- cubic double perovskite Ba2UZnO6, vanadium substitutional on U, sublattice concentration 1/4: GGA-PBEsol largest local magnetic moment (spin contribution) 0.043 μ_B
- trigonal Zr4V2C3N3 (P3m1): HSE largest local magnetic moment (spin contribution) 2.003 μ_B
- orthorhombic CuSiO3 (Pmma): LAK (remark: not the ground state) largest local magnetic moment (spin contribution) 0.720 μ_B
- trigonal SrRuAlO6 (P312): HSEsol largest local magnetic moment (spin contribution) 0.585 μ_B
- monoclinic Sc2I3 (C2/m), V_Sc^{×} (4-fold site), 30 atoms/cell: r2SCAN+D3(BJ) largest local magnetic moment (spin contribution) 0.355 μ_B
- VSnS4 (P2/c), sheet, 1 layer: HISS largest local magnetic moment (spin contribution) 1.101 μ_B
- trigonal CrSeBr (P3m1), nanosheet, 2-layer: DFT-LDA largest local magnetic moment (spin contribution) 2.856 μ_B, magnetocrystalline anisotropy energy E_MCA (positive favors an easy axis) -0.002 meV atom⁻¹, areal magnetocrystalline anisotropy energy density of the film (easy axis positive) -0.019 mJ/m², orbital part of the moment on the most strongly magnetic element 0.009 μ_B
- triclinic Ca2AlCrF10 (P-1): r²SCAN largest local magnetic moment (spin contribution) 2.838 μ_B, enthalpy of mixing ΔH_mix from the C2/c end members CaCrF5 and CaAlF5 0.898 meV atom⁻¹
- tetragonal Fr2CuF5 (P4/mmm): r²SCAN (remark: doubtful: a reported test of magnetic order or of stability may not show what is said of it) largest local magnetic moment (spin contribution) 1.161 μ_B
- D03 Fe3Ga (Fm-3m): GGA-PBEsol largest local magnetic moment (spin contribution) 2.411 μ_B [lab value: ordered moment = 1.5 μB (for Fe, 298 K, site A)]
- triclinic FeTi2O5 (P-1): GGA-PBEsol (remark: doubtful: it relaxed to a cell whose proportions differ from the given one's by over 8%) largest local magnetic moment (spin contribution) 3.382 μ_B
- cubic TiMnRhGe (110) (F-43m), slab thickness = 6.3 Å: BEEF-vdW largest local magnetic moment (spin contribution) 2.924 μ_B
- orthorhombic InCrS3 (Cmc2_1), nanosheet, 2-layer: HSE12s largest local magnetic moment (spin contribution) 3.061 μ_B
- tetragonal Mg4MnSTe4 (100) (I-4), slab thickness = 14.7 Å: r²SCAN largest local magnetic moment (spin contribution) 4.434 μ_B
- davemaoite (CaSiO3) (Pm-3m), W_Si, sublattice concentration 1/8: r²SCAN (remark: doubtful: differences from other cells or methods may come from unequal k-meshes, smearings or other settings) largest local magnetic moment (spin contribution) 0.998 μ_B
- monoclinic NaCu2H2Se2O10 (C2/m), V_O^{×} (site 1 of 4), 34 atoms/cell: r²SCAN largest local magnetic moment (spin contribution) 0.343 μ_B
- rhombohedral Ca4IrO6 (R-3c): r²SCAN largest local magnetic moment (spin contribution) 0.508 μ_B [lab value: ordered moment = 0.42 μB (for Ir, taking the moments' arrangement from a calculation, at 4 K, by neutron diffraction, on a powder)]
- YAB (YAl3B4O12) (R32), Ge substituting for B (site 1 of 2), 1 in 8: DFT-LDA (remark: doubtful: differences from other cells or methods may come from unequal k-meshes, smearings or other settings) largest local magnetic moment (spin contribution) 0.203 μ_B
- MnGe4Se5, (100) thin film, ~9 Å thick, outermost Ge replaced by Pb: GGA-PBEsol largest local magnetic moment (spin contribution) 4.072 μ_B
- arsenopyrite-type FeAsTe (110), slab thickness = 8.2 Å: WC largest local magnetic moment (spin contribution) 2.882 μ_B
- monoclinic SrAgCrTe3 (010) (P2_1/m), slab thickness = 8.4 Å: BEEF-vdW largest local magnetic moment (spin contribution) 3.251 μ_B
- Sm2Fe2O3Se2 (I4/mmm): HSE largest local magnetic moment (spin contribution) 4.901 μ_B
- trigonal TaWMo3N5 (P3m1), Mn_W, sublattice concentration 1/4: HSEsol largest local magnetic moment (spin contribution) 3.930 μ_B
- rhombohedral CrCl3, nanosheet, layer number N = 1: rev-vdW-DF2 largest local magnetic moment (spin contribution) 2.843 μ_B, magnetocrystalline anisotropy energy E_MCA (positive favors an easy axis) 0.006 meV atom⁻¹, areal magnetocrystalline anisotropy energy density of the film (easy axis positive) 0.024 mJ/m², orbital part of the moment on the most strongly magnetic element -0.021 μ_B